First-principles data

WMgYLiO$_{6}$ (P2$_{1}$)
functional: PBE0
formation energy: -2.78 eV per atom

Pt$_{4}$Pr$_{3}$ (R$\bar{3}$)
functional: r²SCAN with the coupling to phonons
Sommerfeld coefficient γ in r2SCAN: 10.76 mJ/(mol K²)

Sn$_{2}$ZnBeAs$_{4}$ (I$\bar{4}$)
functional: r²SCAN+rVV10
bulk modulus: 67 GPa

InNi$_{6}$Y$_{12}$ (Im$\bar{3}$)
functional: r²SCAN
density: 5.53 g/cm³
energy above competing phases: -7 meV/atom
cohesive energy: 4.54 eV/atom
states at Fermi level: 0.89 per eV per atom

Rh2MnPb (Fm-3m)
functional: phonons alone in PBEsol, with the spins held in order, at 300 K
phonon-limited mean free path of electrons at 300 K: 13.2 nm
phonon-limited resistivity at 300 K: 15.73 μΩ cm

MgCdGa4S8 (P-4)
functional: r²SCANh
formation energy: -0.99 eV per atom

MnMg$_{6}$CaO$_{8}$ (P4/mmm)
functional: r²SCAN+U
magnetic moment: 0.00 μB per atom

CrBaP$_{2}$O$_{7}$ (P$\bar{1}$)
functional: r²SCAN+U
largest atomic moment: 3.13 μB
magnetisation: 0.00 T
lead of parallel spins over the best other order: -1 meV per magnetic atom

In$_{3}$Ag$_{2}$Sr (C2/m), (010) face
functional: r²SCAN
surface energy: 0.72 J/m²

tin disulfide (I$\bar{4}$2d)
functional: r²SCAN
shear modulus: 8 GPa
Young's modulus: 21 GPa

Zn$_{7}$MgO$_{8}$ (P3m1), temperature: 300
functional: r²SCAN
lattice thermal conductivity along c at 300 K by the Boltzmann equation in r2SCAN: 32.14 W/(m K)

Zr2TiO6 (P42/mnm)
functional: Boltzmann equation in r²SCAN
share of the lattice thermal conductivity that is tunnelling between modes at 300 K by the Boltzmann equation in r2SCAN: 19.01 %
ratio of the best direction's lattice thermal conductivity to the worst's at 300 K by the Boltzmann equation in r2SCAN: 1.12
lattice thermal conductivity in its worst direction at 300 K by the Boltzmann equation in r2SCAN: 4.51 W/(m K)
mean width of the phonons, as a share of their frequency, in r2SCAN at 300 K: 5.0 %
mean lattice thermal conductivity in r2SCAN at 300 K: 4.69 W/(m K)

beta-calcium nitride
functional: HSE06
volume: 18.1 Å³ per atom

Mn$_{3}$V$_{3}$Si$_{2}$ (R32), (0001) face
functional: r²SCAN
work function: 4.18 eV

GaCdAgTe$_{3}$ (Cm)
functional: HSE06
theoretical least direct gap: 0.75 eV
theoretical band gap with spin-orbit coupling: 0.60 eV

Sc$_{4}$S$_{3}$ (Cmmm)
functional: r²SCAN, with independent particles
film's extinction coefficient k at 248 nm: 1.17
film's refractive index n at 248 nm: 2.05

BeHg$_{2}$Te$_{3}$ (Cmc2$_{1}$)
functional: DD-RSH-CAM with spin-orbit coupling
theoretical excess of the least direct gap over the band gap by DD-RSH-CAM: 0.00 eV

chalcopyrite silver gallium selenide (I$\bar{4}$2d), (101) face
functional: r²SCAN+rVV10
surface energy: 0.49 J/m²

ZnCd$_{2}$Te$_{3}$ (Cc), temperature: 900, bands: hse06, doping: 19
functional: Boltzmann transport with scattering in proportion to the density of states (r²SCAN's bands fitted to HSE06's, with spin-orbit coupling)
Seebeck coefficient with 10¹⁹ electrons per cm³ at 900 K, with scattering in proportion to the density of states: -114 μV/K
Seebeck coefficient with 10¹⁹ holes per cm³ at 900 K, with scattering in proportion to the density of states: 355 μV/K

LiAlSe2 (I-42d)
functional: r²SCAN
volume: 23.2 Å³ per atom

2H-CuScO2 (P63/mmc)
functional: HSEsol
theoretical band gap: 3.63 eV
expt.: CuScO2 (phase not stated): optical gap = 3.3 eV

Fe4Zn9 (I-43m), (110) surface
functional: r²SCAN
work function: 4.49 eV

Ti$_{3}$Ge$_{2}$ (P4/mbm)
functional: GGA-PBEsol
formation energy: -0.72 eV per atom

lanthanum silver oxysulfide (P4/nmm)
functional: r²SCAN
volume: 18.8 Å³ per atom
expt.: volume = 18.74 Å³/atom (diffraction)

Ruddlesden-Popper bilayer calcium ruthenate
functional: r²SCAN
contrast of the reflectance between polarisations at 633 nm: 6 points
mean ε2 of the transitions between bands from 800 to 2500 nm: 7.3
mean absorption of a small sphere in water from 700 to 1350 nm: 14.12 μm² per μm³
mean absorption of a small sphere in water from 400 to 700 nm: 6.0 μm² per μm³

ErMn6Ge6 (#191)
functional: r²SCAN
shear modulus: 99 GPa
Young's modulus: 238 GPa

V$_{5}$C$_{2}$ (P$\bar{1}$)
functional: PBEsol with the coupling to phonons
Sommerfeld coefficient γ: 13.02 mJ/(mol K²)

inverse spinel nickel gallate (Imma)
functional: r²SCAN+U
free path beyond which half of the heat is carried at 300 K by the Boltzmann equation in r2SCAN+U: 247.9 nm
share of the heat-carrying phonons' scattering that is by four-phonon collisions at 300 K by the Boltzmann equation in r2SCAN+U: 3.0 %
rise in the lattice thermal conductivity in r2SCAN+U at 300 K with one isotope of each element: 1.6 %

cadmium titanate (Pna2$_{1}$), (010) face
functional: r²SCAN
surface energy: 1.00 J/m²

Al$_{3}$CuSb$_{2}$Se$_{2}$ (P$\bar{4}$m2)
functional: HSE06 with spin-orbit coupling where it matters, at 300 K
density-of-states mass of the electrons in HSE06: 0.16 mₑ

GaCdCuS$_{3}$ (Cc), temperature: 600, bands: hse06, carriers: holes, doping: 19
functional: strained cells' stresses (r²SCAN+rVV10)
longitudinal modulus, as AMSET was given it: 114 GPa

scandium metaphosphate (Cc), (010) face
functional: r²SCAN
ionization energy: 7.13 eV